Computed values

CuAlTe2 [I-42d] by HSE06 => calculated min. direct gap 2.21 eV, calculated fundamental gap including spin–orbit effects 2.00 eV; vs observed: band gap 2.06 eV, band gap 2.06 eV (chalcopyrite, 300 K)
Se3 Y2 [Fddd, No. 70] by r2SCAN => calculated min. direct gap 1.78 eV
In6 O12 Re1 [R-3, No. 148] by HSE06 => calculated min. direct gap 1.56 eV, theoretical density 7.61 g/cm3, energy above the convex hull of competing phases 46 meV/atom
cubic pyrochlore Ca2Ta2O7 by HSE06 => calculated min. direct gap 3.85 eV, calculated fundamental gap including spin–orbit effects 3.80 eV, theoretical density 6.48 g/cm3, energy above the convex hull of competing phases 14 meV/atom
In1 Sc1 Te3 [Cmc2_1, No. 36] by HSE06 => calculated min. direct gap 1.39 eV, calculated fundamental gap including spin–orbit effects 0.96 eV
clinopyroxene MgGeO3 [C2/c, No. 15] by HSE06 => calculated min. direct gap 4.73 eV; vs observed: MgGeO3 (Pbca): optical gap 5.68 eV (polycrystal, 295 K, diffuse reflectance)
Ag1 Er1 S2 [I4_1md, No. 109] by HSE06 (remark: 4f levels left out) => calculated min. direct gap 3.25 eV
SrMn4O8 [P21/c] by HSE06 => calculated min. direct gap 2.66 eV
Ag2 Ge1 S2 Se1 [Cc, No. 9] by HSE06 => calculated min. direct gap 1.59 eV, calculated fundamental gap including spin–orbit effects 1.33 eV
Co1 La4 O8 [Cmmm, No. 65] by HSE06 => calculated min. direct gap 2.70 eV, theoretical density 6.94 g/cm3, energy above the convex hull of competing phases 111 meV/atom
Na4 O4 Si1 [P-1, No. 2] by r2SCANh => calculated min. direct gap 4.94 eV, theoretical density 2.71 g/cm3, energy above the convex hull of competing phases -72 meV/atom; vs observed: density 2.5 g/cm³
ruarsite (RuAsS) by HSE06 => calculated min. direct gap 1.96 eV
CdAlSbSe [I212121] by HSE06 => calculated min. direct gap 1.34 eV, calculated fundamental gap including spin–orbit effects 1.15 eV
O6 Sr2 Te1 Zn1 [P2_1/c, No. 14] by HSE06 => calculated min. direct gap 3.64 eV, theoretical density 6.12 g/cm3, energy above the convex hull of competing phases 23 meV/atom; vs observed: O6 Sr2 Te1 Zn1 (C2/m): band gap 4.14 eV (powder, 298 K, diffuse reflectance)
Ca1 O5 Sn2 [Cmcm, No. 63] by HSE06 => calculated min. direct gap 3.29 eV
O8 Pb5 Te1 [P2_1/c, No. 14] by HSE06 => calculated min. direct gap 3.39 eV, theoretical density 8.63 g/cm3, energy above the convex hull of competing phases -19 meV/atom
Sr2GeO4 [Pna21] by HSE06 => calculated min. direct gap 5.44 eV, calculated fundamental gap including spin–orbit effects 5.44 eV, theoretical density 4.93 g/cm3, energy above the convex hull of competing phases -44 meV/atom
Gd1 H1 O1 [Pnma, No. 62] by HSE06 => calculated min. direct gap 4.47 eV, calculated fundamental gap including spin–orbit effects 3.84 eV
O4 Sb1 Y1 [P-1, No. 2] by HSE06 => calculated min. direct gap 4.43 eV
Ag2Al2TeSe3 [C2] by HSE06 => calculated min. direct gap 2.20 eV
Ba3 O9 Sr1 Ta2 [P6_3/mmc, No. 194] by HSE06 => calculated min. direct gap 5.55 eV, calculated fundamental gap including spin–orbit effects 5.51 eV, theoretical density 6.69 g/cm3, energy above the convex hull of competing phases 18 meV/atom
Ca1 Cs4 F6 [R-3c, No. 167] by HSE06 => calculated min. direct gap 7.63 eV
MgZn3Te4 [P-43m] by HSE06 => calculated min. direct gap 2.37 eV, calculated fundamental gap including spin–orbit effects 2.06 eV; vs observed: MgZn3Te4 (alloy, F-43m): band gap 2.4 eV (UV-vis-NIR transmittance)
CrBr3 [C2/m] by HSE06 => calculated min. direct gap 3.04 eV; vs observed: CrBr3 (R-3): optical gap 1.48 eV (1.6 K, photoluminescence)